Simulation summary

With PET-MAD-S 1.6 (machine-learned potential), we obtain for tetragonal Si$_{3}$C$_{2}$Ge (space group I$\bar{4}$m2, no. 119) a ΔH$_{f}$ of 0.26 eV/atom.
Calculations on Ta2CrC2 (space group R-3m) with PW91 (remark: doubtful: it includes the strain energy of another functional's geometry) yield a ΔH$_{f}$ of -0.32 eV/atom.
With PBE+D3(BJ), we obtain for InGaZnO4 (space group R3m) (remark: doubtful: it includes the strain energy of another functional's geometry) a ΔH$_{f}$ of -1.68 eV/atom.
With GGA-PBE, we obtain for Au5Sb (space group R32) a ΔH$_{f}$ of 0.03 eV/atom.
Calculations on tetragonal Eu$_{2}$Mn$_{9}$Ru$_{5}$ (space group I$\bar{4}$2m, no. 121) with PBE+U yield a ΔH$_{f}$ of 0.33 eV/atom.
Calculations on orthorhombic In$_{3}$PAs$_{2}$ (space group C222$_{1}$, no. 20) with MACE-MPA-0 (machine-learned potential) yield a ΔH$_{f}$ of -0.25 eV/atom.
With SCAN, we obtain for AgTlGe2O6 (space group R-3) (remark: doubtful: it includes the strain energy of another functional's geometry) a ΔH$_{f}$ of -1.15 eV/atom.
Calculations on orthorhombic TaNb$_{3}$P$_{4}$ (space group Pmmm, no. 47) with GGA-PBEsol yield a ΔH$_{f}$ of -0.64 eV/atom.
With PBE+D3, we obtain for tetragonal Ca$_{4}$BiAs (space group I4mm, no. 107) a ΔH$_{f}$ of -0.88 eV/atom.
With GGA-PBEsol, we obtain for rhombohedral Bi$_{2}$S$_{3}$ (space group R$\bar{3}$m, no. 166) a ΔH$_{f}$ of 0.17 eV/atom. Measurements on Bi2S3 (Pnma) find a formation enthalpy of -143 kJ/mol (298 K).
With DFT-LDA, we obtain for trigonal Al$_{4}$Se$_{3}$S (space group P3m1, no. 156) (remark: doubtful: it includes the strain energy of another functional's geometry) a ΔH$_{f}$ of -0.74 eV/atom.
With PBE+U, we obtain for YHgV3O8 (space group Cmc21) a ΔH$_{f}$ of -2.48 eV/atom.
Calculations on trigonal Pt$_{2}$Al$_{3}$ (space group P$\bar{3}$m1, no. 164) with r2SCAN meta-GGA yield a ΔH$_{f}$ of -1.10 eV/atom. Experimentally, it has a formation enthalpy of -475 kJ/mol (quoted from the de Boer and Pretorius compilations).
With GGA-PBEsol, we obtain for trigonal InMgBiH$_{6}$ (space group P3m1, no. 156) a ΔH$_{f}$ of 0.28 eV/atom.
Calculations on 3R-WS2 (space group R3m) with r2SCAN meta-GGA (remark: doubtful: it includes the strain energy of another functional's geometry) yield a ΔH$_{f}$ of -0.94 eV/atom. Measurements on WS2 (hexagonal, P63/mmc) find a formation enthalpy of -0.8962 eV/atom (298 K).
Calculations on tetragonal Au$_{2}$HgSiTe$_{4}$ (space group I$\bar{4}$2m, no. 121) with PBE+D3 yield a ΔH$_{f}$ of 0.00 eV/atom.